Calculated properties

- Zr2N2S (P63/mmc): HSE06@PBE theoretical minimum direct energy gap 2.792 eV
- disilicon dinitride oxide, (010)-oriented film, about 8 Å thick, with P for the outermost N: GGA-PBEsol theoretical minimum direct energy gap 1.415 eV
- zinc telluride, (10-10)-oriented film, about 11 Å thick: HSE06@PBE theoretical minimum direct energy gap 2.563 eV
- pyrite-type MgTe2 (Pa-3), (111) surface, 12.3 Å film: PBE+D3(BJ) theoretical minimum direct energy gap 0.682 eV
- (110) rock-salt calcium monotelluride surface (Fm-3m, #225), 20.0 Å film: HSE theoretical minimum direct energy gap 2.111 eV
- thortveitite-type lutetium disilicate: PBE0@PBE theoretical minimum direct energy gap 7.423 eV; vs experiment: optical gap 7.15 eV (10 K, exciton peak in synchrotron VUV luminescence excitation)
- hexagonal trisodium antimonide (P6_3/mmc, #194): HSE theoretical minimum direct energy gap 1.083 eV; vs experiment: band gap 1.1 eV (hexagonal, n-type photocathode)
- ordered SnS1.5Se0.5 (C2/m, #12): HSE06@PBE theoretical minimum direct energy gap 1.911 eV
- GeSiO4 (P21/c), (010) surface, 4.3 Å film: PBE+D3(BJ) theoretical minimum direct energy gap 3.109 eV
- (11-20) C2Si surface (P3m1, #156), 5.9 Å film: HSE03 theoretical minimum direct energy gap 1.037 eV
- CuPt-ordered InGaP2 (R3m), (11-20) surface, 4.0 Å film: GLLB-SC theoretical minimum direct energy gap 3.197 eV; vs experiment: bulk InGaP2 (R3m): band gap 1.8 eV (spontaneously ordered sample, approximate value)
- Bi2Sb2Se3Te3 (Cm): GGA-PBE theoretical minimum direct energy gap 0.194 eV
- AgBiPCl (R3m, #160), atomically thin sheet, 1 layer: HSE06@PBE theoretical minimum direct energy gap 1.815 eV
- (11-20) ordered GaP0.5As0.5 surface (P3m1, #156), 7.8 Å film: HSE06@PBE theoretical minimum direct energy gap 2.404 eV; vs experiment: GaP0.5As0.5 (alloy, F-43m): smallest direct gap 2.04 eV (polycrystal, 1e+17 carriers per cm³, 300 K, electroreflectance)
- (001) yttrium orthoniobate surface (P2/c, #13), 10.5 Å film: r²SCAN theoretical minimum direct energy gap 4.037 eV; vs experiment: bulk YNbO4 (C2/c): band gap 4.1 eV (powder, absorption edge and luminescence excitation)
- α-lead monoxide (P4/nmm, #129): DFT-LDA theoretical minimum direct energy gap 2.131 eV; vs experiment: smallest direct gap 2.84 eV (300 K, optical absorption)